DFT (r2SCAN) predicts that ZrIr2Ni (P4/mmm) (remark: without LO-TO splitting) has a maximum zone-center phonon frequency (no LO-TO splitting) of 226 cm^-1.
DFT (r2SCAN) predicts that zinc-blende BeSe (+3% biaxial strain in the (001) plane) (remark: without LO-TO splitting) has a maximum zone-center phonon frequency (no LO-TO splitting) of 472 cm^-1. Experiment gives BeSe (F-43m) a highest zone-centre phonon of 501 cm⁻¹ (film, Raman scattering).
DFT (PBEsol) predicts that LiTaIrGa (F-43m) (remark: without LO-TO splitting) has a maximum zone-center phonon frequency (no LO-TO splitting) of 433 cm^-1.
r²SCAN+D3(BJ) predicts that BaCaBiTaO6 (R3) (remark: without LO-TO splitting) has a maximum zone-center phonon frequency (no LO-TO splitting) of 771 cm^-1.
PET-OMat-S (machine-learned potential) gives CdMn2SnO6 (R3) (on the lattice of ZnMn2SnO6) (remark: without LO-TO splitting) a maximum zone-center phonon frequency (no LO-TO splitting) of 610 cm^-1.
DFT (r2SCAN) predicts that Be2ZnCdSe4 (Pm) (remark: without LO-TO splitting) has a maximum zone-center phonon frequency (no LO-TO splitting) of 524 cm^-1.
hybrid DFT (HSE06) predicts that CdAs2 (I4122) (-1.6% uniaxial strain along [001]) (remark: without LO-TO splitting) has a maximum zone-center phonon frequency (no LO-TO splitting) of 266 cm^-1.
DFT (r2SCAN) gives MgZrSiO5 (Cc) (remark: without LO-TO splitting) a maximum zone-center phonon frequency (no LO-TO splitting) of 986 cm^-1.
DFT (r2SCAN) gives Cd2Zn3SSe4 (R3m) (-4.5% biaxial strain in the (11-20) plane) (remark: without LO-TO splitting) a maximum zone-center phonon frequency (no LO-TO splitting) of 338 cm^-1.
DFT (r2SCAN) predicts that NbNiCuAl (F-43m) (remark: without LO-TO splitting) has a maximum zone-center phonon frequency (no LO-TO splitting) of 292 cm^-1.
DFT (PBEsol) gives TiSnS4 (P222_1) (remark: without LO-TO splitting) a maximum zone-center phonon frequency (no LO-TO splitting) of 438 cm^-1.
DFT (r2SCAN) gives Lu4SiGe3O14 (R-3m) (remark: without LO-TO splitting) a maximum zone-center phonon frequency (no LO-TO splitting) of 803 cm^-1.
PET-OMat-S (machine-learned potential) predicts that CoAl7 (Fm-3m) (remark: without LO-TO splitting) has a maximum zone-center phonon frequency (no LO-TO splitting) of 388 cm^-1.
DFT (PBEsol) gives Li2MgZnBi2 (P-4m2) (remark: without LO-TO splitting) a maximum zone-center phonon frequency (no LO-TO splitting) of 322 cm^-1.
hybrid DFT (HSE06) gives CaAuZn2Sn (I4mm) (on the lattice of CaAuZn2Ge) (remark: without LO-TO splitting) a maximum zone-center phonon frequency (no LO-TO splitting) of 212 cm^-1.
PET-OMat-S (machine-learned potential) predicts that hexagonal Ni3N (remark: without LO-TO splitting) has a maximum zone-center phonon frequency (no LO-TO splitting) of 596 cm^-1.